First-principles data

According to r²SCAN, Fe4MnTa (P-6m2) has a net spin moment of 1.88 μB per atom.
According to PET-OMat-S (machine-learned potential), Bi2FeO6Ru (R3) (remark: not the ground state) has a bulk modulus of 104 GPa.
According to rev-vdW-DF2, W2SSe3 (P-3m1) (P-3m1 order with 5% unlike pairs) has a formation energy per atom of -0.65 eV/atom.
At the SevenNet-l3i5+D3(BJ) (machine-learned potential) level, CdMgSe2 (I-42d) shows a C44 of 21.04 GPa.
According to MS2, B2CoNi2Pt (Fmm2) has a DOS within ~0.2 eV of EF of 0.591 states/eV per atom, a spin polarisation of the electronic states near the Fermi level of -8.40 % and a maximum local spin moment of 1.333 μB.
At the r²SCAN level, AlAs6Ga2In3 (C222) shows a S-wave velocity of the polycrystalline material of 2.632 km s⁻¹ and a Debye temperature ΘD from the average sound velocity of 296.0 K.
At the PBEsol level, HfO8Ti3 (Cmmm) shows a ρ of 5.744 g/cm³, an average nearest-neighbour interatomic distance of 1.959 Å, a unit cell dimension a of 6.551 Å, a b of 6.592 Å, a cell parameter along the c axis of 6.026 Å and an average Hf-site bond length (6 nearest neighbors) of 2.056 Å.
At the PET-OMAD-S+D3(BJ) (machine-learned potential) level, barium diselenide (I4/mmm) shows a lowest optical-branch frequency at the BZ center (negative for an imaginary mode) of 44.49 1/cm.
At the PBEsol level, BaFe2NbO6 (R3) shows a DOS within ~0.2 eV of EF of 0.738 states/eV per atom, a spin polarisation of the electronic states near the Fermi level of 21.46 % and a maximum local spin moment of 3.506 μB.
According to PBE, AlAs6GaSc4 (P3m1) has an electron band mass of 0.13 m₀.
At the HSE06@PBE level, MoSe8W3 (P-6m2) (-3% (0001) biaxial strain, out-of-plane dimension fixed) shows a theoretical band-gap energy of 1.22 eV.
According to PBE, zinc-blende gallium bismuthide (F-43m) has a DOS within ~0.2 eV of EF of 0.124 states/eV per atom, a GH of 19.18 GPa, a VRH-averaged elastic modulus E of 48.83 GPa, a C11 of 53.51 GPa, a C12 of 27.08 GPa and a C44 of 24.61 GPa.
At the PBE+D3(BJ) level, Mo2Re2S5Se3 (Cm) shows a formation energy per atom of -0.60 eV/atom.
According to GLLB-SC, TaVO5 (P2/m) (remark: doubtful) has an electron band mass of 1.94 m₀.
In the lab, NiSi2 (Fm-3m) shows a volume of 13.17 Å³/atom (diffraction). According to GFN1-xTB (tight binding), fluorite-type nickel disilicide has a volume of 15.0 A^3/atom.
Measurements on ZnSe (F-43m) find a band gap of 2.67 eV (zincblende). According to PBE0, zinc-blende ZnSe (F-43m) has a theoretical band-gap energy of 2.84 eV.